Calculated properties

DFT-HSE06 run on orthorhombic tridymite (SiO2) (C2221), -1% biaxial strain in the (100) plane finished: theoretical minimum vertical band gap = 7.476 eV, E(ε) − E(0) = 0.892 meV/atom, mean in-plane stress (negative in compression) = -0.939 GPa; vs experiment: unstrained SiO2 (P42/mnm): optical gap = 8.75 eV (single crystal, 290 K, optical absorption threshold)
HSE06+D3 run on BF2 (P21/c, no. 14), pressure: 2 GPa (remark: doubtful: it relaxed to a cell whose proportions differ from the given one's by over 8%) finished: volume per atom = 11.9 A^3/atom; vs experiment: BF2 (P21/c) at ambient pressure: volume = 14.07 Å³/atom (diffraction)
LDA (VWN) run on Ni2PdPt3Sb6 (R-3, no. 148) (remark: doubtful: it includes the strain energy of another functional's geometry) finished: ΔH_mix relative to NiPtSb2 (P-3m1) and PdPtSb2 (P-3m1) = 9.627 meV/atom
HSE06+D3 run on I3Sc (R-3, no. 148) finished: theoretical band gap = 3.21 eV
PBEsol+DMFT run on C2CuN2S2 (P-1, no. 2) finished: largest long-lived d-shell local moment in the paramagnetic state = 0.042 Bohr magnetons, instantaneous d-shell moment (maximum over sites) = 0.428 Bohr magnetons, mass enhancement factor = 1.010
PET-OMAD-S (machine-learned potential) run on MgLu3O (Pm-3m), +2% biaxial strain in the (111) plane finished: E(ε) − E(0) = 7.828 meV/atom, mean in-plane stress (negative in compression) = 3.025 GPa
DFT-HSE06 run on AsCuTe (P-3m1, no. 164) finished: theoretical band gap = 0.00 eV
PET-OMat-S (machine-learned potential) run on GaRuY (P-62m, no. 189) finished: bulk modulus K = 112 GPa